According to HSEsol, MgMnTe2 (space group #164) has a formation energy of -0.84 eV/atom.

At the DFT (r2SCAN) level, YZrN2 (space group #166) shows a formation energy of -1.97 eV/atom.

At the DFT (r2SCAN) level, Ta2CoSi2 (space group #12) shows a formation energy of -0.59 eV/atom.

At the DFT (r2SCAN) level, Al2SiS (space group #122) shows a formation energy of -0.44 eV/atom.

According to r2SCAN+rVV10, CaCr2F12 (space group R-3) has a formation energy of -2.81 eV/atom.

At the DFT (r2SCAN) level, CdAlBiTe (space group #25) shows a formation energy of -0.23 eV/atom.

According to r2SCAN+rVV10, Rb2US4 (space group I4/mmm) has a formation energy of -1.48 eV/atom.

According to hybrid DFT (HSE06), columbite-type MgV2O6 (space group Pbcn) has a formation energy of -2.48 eV/atom. Experiment gives MgV2O6 (C2/m) a formation enthalpy of -526.19 kcal/mol (298 K).

At the DFT (r2SCAN) level, Mg3TiO2(BO3)2 (space group #26) shows a formation energy of -2.98 eV/atom.

At the DFT (r2SCAN) level, 9R-barium manganese trioxide shows a formation energy of -2.62 eV/atom.

According to DFT (r2SCAN), Fe4Ir3 (space group C2/m) has a formation energy of -0.07 eV/atom.

At the DFT (r2SCAN) level, Cu2Pd3Se4 (space group #14) shows a formation energy of -0.29 eV/atom.

At the DFT (r2SCAN) level, OsGa3 (space group #136) shows a formation energy of -0.29 eV/atom. As measured, it has a formation enthalpy of -110 kJ/mol (298 K, direct synthesis calorimetry).

According to DFT (r2SCAN), ScTaC (space group #59) has a formation energy of -0.63 eV/atom.

At the DFT (r2SCAN) level, InS (space group I4/mmm) shows a formation energy of -0.67 eV/atom. In experiments on InS (Pnnm), the formation enthalpy is -33 kcal/mol (298 K).

According to DFT (r2SCAN), La3Pd4P4 (space group #71) has a formation energy of -1.26 eV/atom.

At the DFT (r2SCAN) level, cobalt monoboride (space group #62) shows a formation energy of -0.28 eV/atom.

At the hybrid DFT (HSE06) level, Zn2TeO5 (space group #15) shows a formation energy of -1.25 eV/atom.

According to DFT (r2SCAN), La3IrCu5 (space group #187) has a formation energy of -0.29 eV/atom.

According to hybrid DFT (HSE06), bismuth orthotantalate (space group #52) has a formation energy of -2.26 eV/atom.

At the DFT (r2SCAN) level, AuO (space group #216) shows a formation energy of 0.64 eV/atom.

According to r2SCAN+U, lithium nickel vanadate (space group #74) has a formation energy of -2.13 eV/atom.

According to r2SCAN+rVV10, AlVO3 (space group #148) has a formation energy of -3.02 eV/atom.

According to r2SCAN+rVV10, Li2In2SiS6 (space group #9) has a formation energy of -1.04 eV/atom.